Calculations on Ge₅SiC₂ [R3m] (-1% biaxial strain in the (0001) plane) with GFN1-xTB (tight binding) yield an atomic volume of 17.9 Å3/atom. With DFT (LDA), we obtain for MgSnO₂ [P4mm] an atomic volume of 16.7 Å3/atom. With DFT-PBEsol, we obtain for AlNO₄ [I4̄] an atomic volume of 10.9 Å3/atom. With DFT-PBE, we obtain for K₂TaNbO₆ [P4mm] (+1.6% biaxial strain in the (001) plane) an atomic volume of 13.4 Å3/atom. With Stillinger-Weber (force field), we obtain for HgZnSe₂ [R3m] (+1.6% biaxial strain in the (11-20) plane) an atomic volume of 25.7 Å3/atom. Calculations on MgAl₂SiO₆ [P6̄m2] (at 3 GPa) with revPBE yield an atomic volume of 9.8 Å3/atom. With DFT (r2SCAN), we obtain for Sn2CSi5 [Cmm2] (-2% uniaxial strain along [100]) an atomic volume of 20.3 Å3/atom. When LiAlO2 (P41212) is measured, the volume is 10.43 Å³/atom (345 K, diffraction). With RPBE, we obtain for alpha-lithium aluminium oxide an atomic volume of 8.5 Å3/atom. Calculations on AsTaCl8 [P2] with PET-OMat-S+D3(BJ) (machine-learned potential) yield an atomic volume of 27.4 Å3/atom. Experimentally, unstrained ZrAl3 (I4/mmm) has a volume of 17.34 Å³/atom (diffraction). With DFT-PBEsol, we obtain for D023 zirconium trialuminide (-2% biaxial strain in the (001) plane) an atomic volume of 16.5 Å3/atom. Calculations on PdAuAgIn [F4̄3m] with MACE-MPA-0 (machine-learned potential) yield an atomic volume of 18.1 Å3/atom. Calculations on PtAl₄ [Ccce] with DFT-PBEsol yield an atomic volume of 17.4 Å3/atom. Experiment gives CaSiO3 (P-1) a volume of 12.18 Å³/atom (diffraction). Calculations on CaSiO3 [Pnma] with MACE-MPA-0 (machine-learned potential) yield an atomic volume of 9.4 Å3/atom. Calculations on FeCoPtNi [Pmm2] (+0.8% uniaxial strain along [010]) with vdW-DF-C09 yield an atomic volume of 12.0 Å3/atom. Calculations on In₃GaH₁₂ [R3̄m] with PBEsol+D3 yield an atomic volume of 15.3 Å3/atom. Calculations on Sc₂ZrAs₂S₂ [Pmmm] (+1.5% biaxial strain in the (010) plane) with DFT-PBEsol yield an atomic volume of 21.2 Å3/atom. Measurements on AlCu (C2/m) find a volume of 14.03 Å³/atom (diffraction). Calculations on AlCu [R3̄m] with DFT-PBE yield an atomic volume of 13.8 Å3/atom. Calculations on Mo₅Al₃ [I4/mcm] with DFT-PBE yield an atomic volume of 15.4 Å3/atom. With PET-OMat-S (machine-learned potential), we obtain for thallium tantalum selenide [I4̄3m] an atomic volume of 32.9 Å3/atom. Calculations on W₂TeO₉ [Cmmm] with PET-OMat-S (machine-learned potential) yield an atomic volume of 15.4 Å3/atom. Calculations on Mg₂GeCoO₄ [R3m] with SevenNet-l3i5 (machine-learned potential) yield an atomic volume of 10.5 Å3/atom. Calculations on Tl₂BrI [P4/mmm] with PET-OMAD-S (machine-learned potential) yield an atomic volume of 38.2 Å3/atom. With DFT-PBE, we obtain for SnGe₂SiO₈ [P3] an atomic volume of 18.9 Å3/atom. With GFN1-xTB (tight binding), we obtain for In2GaN3 [Cm] an atomic volume of 15.7 Å3/atom.